Computed values

[DFT (r2SCAN)] Tl3NiF6 in #225: net moment = 0.10 μB/atom
[DFT (r2SCAN)] Ir5CoSi2Ge in Pm: net moment = 0.25 μB/atom
[DFT (PBE)] MnFeTe2 in #164, uniaxially strained by -0.5% along [0001]: net moment = 1.24 μB/atom
[hybrid DFT (HSE06)] Sr2TiRuO6 in #87, biaxially strained by +1.6% in the (001) plane: net moment = 0.20 μB/atom
[DFT (LDA)] TiClF in #194: net moment = 0.25 μB/atom
[DFT (LDA)] RuCo3Ag2 in #47, lattice fixed to that of RuCo3Ni2: net moment = 0.77 μB/atom
[DFT (PBE)] CuCo3 in #187, under +1.12% shear between [1-100] and [0001]: net moment = 1.25 μB/atom
[DFT (PBE)] PrAuPb in P63/mmc, on the lattice of PrAuSn: net moment = 0.73 μB/atom
[PBE+U] SrMnTaO5 in #15: net moment = 0.00 μB/atom
[PW91] L10 FePt: net moment = 1.58 μB/atom; vs experiment: net moment 1.7 μB/atom
[DFT (LDA)] Ruddlesden–Popper K2NiF4: net moment = 0.00 μB/atom
[DFT (PBE)] Co7Zn5B3 in #51: net moment = 0.00 μB/atom
[PBE+U] Eu2Co12Ni3Cd2 in #166: net moment = 0.27 μB/atom
[PBE+U] EuNiF4 in #36: net moment = 0.00 μB/atom
[optB88-vdW] Pd3Co3Si2Ge in #6, under +6.75% shear between [001] and [010]: net moment = 0.20 μB/atom
[hybrid DFT (HSE06)] rutile NiF2 in #136 (remark: not the ground state): net moment = 0.67 μB/atom